DFT results

compound, symmetry, system, observed, functional, result
(10-10)-oriented alpha-gallium nitride surface, -, 8.3 Å film, "electron affinity 4.06 eV ((10-10) face, scanning tunnelling spectroscopy in vacuum)", DFT-LDA, CBM depth below vacuum 4.20 eV
wurtzite magnesium telluride, No. 186, "neutral interstitial H (H_i), 36-atom cell, Te-rich", -, SevenNet-0 (machine-learned potential), formation energy 0.77 eV